DFT results

MgZn2O3 in No. 36
functional: PBEsol+D3(BJ)
theoretical largest gap near EF: 1.376 eV
theoretical energy gap between occupied and unoccupied states: 1.376 eV
observed: MgZn2O3 (alloy, P63mc): band gap 3.99 eV (film, optical transmission)

MgPbO2 in No. 99
functional: r²SCAN+rVV10
theoretical electronic band gap: 2.09 eV

ordered MoSe1.75S0.25, neutral Se vacancy (site 1 of 3) in a sheet, 36-atom host supercell, chemical potentials taken from the elemental phases
functional: GGA-PBE
remark: doubtful: it includes the strain energy of another functional's geometry
E_form: 2.19 eV

alpha-ZrSi(100) slab in No. 62, thickness t = 6.9 Å
functional: DFT-LDA
work function: 3.03 eV

ordered Rb0.25Na0.75 in No. 225
functional: PET-OMat-S (machine-learned potential)
enthalpy of formation: 0.04 eV/atom

ordered Sn0.5Ge0.5O in No. 129, neutral native O interstitial, 32-atom host supercell, chemical potentials taken from the elemental phases
functional: r²SCAN+rVV10
remark: doubtful: it includes the strain energy of another functional's geometry
E_form: -2.50 eV

rock-salt KF
functional: GGA-PBEsol
enthalpy of formation: -2.71 eV/atom
observed: formation enthalpy -134.46 kcal/mol (rock-salt)

ordered Ge1.5Si1.5N4 in No. 6
functional: GGA-PBEsol
unit-cell edge length a: 7.822 angstrom
b: 2.994 angstrom
lattice parameter c: 7.828 angstrom
D_calc: 4.315 g/cm3
mean nearest-neighbour (NN) spacing: 1.763 angstrom
cell angle beta (conventional cell): 119.6 °

rhombohedral Sb2Te3 in R-3m, sheet, 3 layers
functional: HSE06 hybrid DFT
valence band maximum below the vacuum level: 4.89 eV

ordered GaAs0.5Sb0.5 in No. 26
functional: r2SCAN meta-GGA
compression modulus: 61 GPa

In3Al2P5 in R3m
functional: AM05
remark: doubtful: it includes the strain energy of another functional's geometry
enthalpy of formation: -0.31 eV/atom

wolframite-type ScTaO4 in P2/c, (010) surface, 11.3 Å film
functional: GGA-PBEsol
valence band maximum below the vacuum level: 7.04 eV

NbRh in No. 123, Zr on the Nb site, substitution level 1/16
functional: GGA-PBEsol
DOS near EF (about ±0.4 eV): 0.845 states/eV per atom

ordered Mg0.25Zn0.75O in No. 38, neutral Zn vacancy (site 1 of 2), 32-atom simulation cell
functional: r2SCAN meta-GGA
theoretical largest gap near EF: 1.635 eV
theoretical energy gap between occupied and unoccupied states: 0.000 eV
observed: Mg0.25Zn0.75O (alloy, P63mc): band gap 3.83 eV (film, optical absorption)

4H-CdI2 in P63mc, sheet, 2 layers
functional: HSE06@PBE
theoretical Eg^dir: 3.361 eV
observed: CdI2 (P63mc): smallest direct gap 3.8 eV (at an unstated temperature, by optical reflectivity, on a single crystal)

Sn4As3(10-11) slab in No. 166, thickness t = 7.0 Å
functional: GGA-PBE
remark: doubtful
DOS near EF (about ±0.2 eV): 0.317 states/eV per atom

HfTiGe2O8 in I-4m2, Al substituting for Ge (site 1 of 2), 1 in 4
functional: DFT-LDA
theoretical largest gap near EF: 2.797 eV
theoretical energy gap between occupied and unoccupied states: 0.000 eV

Li2MnN2 in P-3m1, neutral N vacancy, 45-atom cell
functional: GGA-PBEsol
theoretical largest gap near EF: 0.203 eV
theoretical energy gap between occupied and unoccupied states: 0.000 eV

Ga3Al2Sb5 in Imm2, (100) surface, 6.5 Å film
functional: GGA-PBEsol
remark: doubtful
work function: 4.73 eV

layered LiRhO2
functional: GGA-PBE
unit-cell edge length a: 3.079 angstrom
lattice parameter c: 14.15 angstrom
D_calc: 6.081 g/cm3
mean nearest-neighbour (NN) spacing: 2.106 angstrom
mean separation ⟨d⟩ between lithium and its 6 closest neighbors: 2.194 angstrom
observed: a = 3.018, c = 14.2 Å (powder)

Na2PtC2 in No. 164
functional: r2SCAN meta-GGA
unit-cell edge length a: 4.487 angstrom
lattice parameter c: 5.185 angstrom
observed: a = 4.503, c = 5.205 Å (powder)

PtCoO2 in R-3m, (11-20) surface, 4.2 Å film
functional: GGA-PBEsol
DOS near EF (about ±0.2 eV): 0.889 states/eV per atom

Na3Sn, (100) film, about 10 Å thick, with Zr for the outermost Na
functional: GGA-PBEsol
work function: 3.14 eV

Zn4Te2SeS in P-42m
functional: PBEsol+D3(BJ)
directional harmonic mean hole mass ⟨1/mh*⟩⁻¹: 0.222 m0
Voigt–Reuss–Hill shear modulus: 22.93 GPa
VRH Young's modulus: 60.80 GPa
max. Γ phonon freq. (computed cell): 291.7 cm-1
E_mix (ref. Zn4Te3Se and Zn4SeS3, both P-43m): 29.06 meV atom⁻¹
Poisson's ratio (Voigt–Reuss–Hill average): 0.326